Simulation summary

With r2SCAN+U, we obtain for KNaCr₂O₄ in R3̄m, #166 a largest local moment of 2.46 μ_B, a magnetic polarization J of 0.00 T and a lowest energy among non-FM spin configurations, referenced to FM of -8 meV per magnetic atom.
With r2SCAN+rVV10, we obtain for KEu₂InS₄ in I4̄2m, #121 a largest local moment of 6.86 μ_B, a magnetic polarization J of 0.85 T and a lowest energy among non-FM spin configurations, referenced to FM of 2 meV per magnetic atom.
Calculations on CaEuSi₄ in P3̄m1, #164 with r2SCAN meta-GGA yield a largest local moment of 6.77 μ_B, a magnetic polarization J of 0.63 T, a modulus of the electron spin polarization P(E_F) of 29 % and a lowest energy among non-FM spin configurations, referenced to FM of 0.0 meV per magnetic atom.
When BaNiF4 (Cmc21) is measured, the ordered moment is 1.96 μB (for Ni, 4.2 K, powder neutron diffraction). Calculations on barium nickel fluoride in Cmc2₁, #36 with HSE06 hybrid DFT yield a largest local moment of 1.74 μ_B, a magnetic polarization J of 0.00 T and a lowest energy among non-FM spin configurations, referenced to FM of -27 meV per magnetic atom.
With r2SCAN meta-GGA, we obtain for CsRu₂O₅F in Imma, #74 a largest local moment of 1.23 μ_B, a magnetic polarization J of 0.00 T and a modulus of the electron spin polarization P(E_F) of 47 %.
With r2SCAN meta-GGA, we obtain for NaMn2N3 in C2 (remark: the magnetic order is undecided) a largest local moment of 2.64 μ_B, a magnetic polarization J of 0.00 T, a modulus of the electron spin polarization P(E_F) of 0.0 % and a lowest energy among non-FM spin configurations, referenced to FM of -3 meV per magnetic atom.
Calculations on Mn5Ga4Al in P4/mmm with r2SCAN meta-GGA yield a largest local moment of 3.45 μ_B, a magnetic polarization J of 0.00 T, a modulus of the electron spin polarization P(E_F) of 0.0 % and a lowest energy among non-FM spin configurations, referenced to FM of -66 meV per magnetic atom.
With r2SCAN+rVV10, we obtain for Na₂Rh₃As in R3̄m, #166 (remark: the magnetic order is undecided) a largest local moment of 0.28 μ_B, a magnetic polarization J of 0.00 T, a modulus of the electron spin polarization P(E_F) of 0.0 % and a lowest energy among non-FM spin configurations, referenced to FM of -1 meV per magnetic atom.
With r2SCAN+U, we obtain for AgMoF₈ in I4̄m2, #119 a largest local moment of 0.55 μ_B, a magnetic polarization J of 0.00 T and a lowest energy among non-FM spin configurations, referenced to FM of -28 meV per magnetic atom.
Calculations on Ni₅W₂O₁₂ in P3̄1m, #162 with r2SCAN+U yield a largest local moment of 1.70 μ_B, a magnetic polarization J of 0.00 T and a lowest energy among non-FM spin configurations, referenced to FM of -9.7 meV per magnetic atom.
Calculations on MnNi3H in Pm-3m with DFT (PBE) yield a largest local moment of 3.49 μ_B, a magnetic polarization J of 1.11 T, a modulus of the electron spin polarization P(E_F) of 26 % and a lowest energy among non-FM spin configurations, referenced to FM of 113 meV per magnetic atom.
Experimentally, Mn2O3 (Pbca) has an ordered moment of 4.2 μB (for Mn, 2 K, neutron powder diffraction). With r2SCAN+U, we obtain for manganese(III) oxide in R3, #146 a largest local moment of 4.42 μ_B, a magnetic polarization J of 1.28 T, a modulus of the electron spin polarization P(E_F) of 100 % and a lowest energy among non-FM spin configurations, referenced to FM of -6 meV per magnetic atom.
With r2SCAN+rVV10, we obtain for Na₂NiF₄ in I4/mmm, #139 a largest local moment of 1.67 μ_B, a magnetic polarization J of 0.00 T and a lowest energy among non-FM spin configurations, referenced to FM of -96.9 meV per magnetic atom.
With r2SCAN meta-GGA, we obtain for LaCoSi₂ in Cmcm, #63 (remark: the magnetic order is undecided) a largest local moment of 0.51 μ_B, a magnetic polarization J of 0.00 T, a modulus of the electron spin polarization P(E_F) of 0.0 % and a lowest energy among non-FM spin configurations, referenced to FM of -2 meV per magnetic atom.
Calculations on RbCrH₃ in P6₃/mmc, #194 with r2SCAN+rVV10 yield a largest local moment of 2.74 μ_B, a magnetic polarization J of 0.00 T and a lowest energy among non-FM spin configurations, referenced to FM of -2 meV per magnetic atom.
Calculations on NaCrO₃ in Pnma, #62 with r2SCAN+U yield a largest local moment of 0.88 μ_B, a magnetic polarization J of 0.00 T and a lowest energy among non-FM spin configurations, referenced to FM of -22 meV per magnetic atom.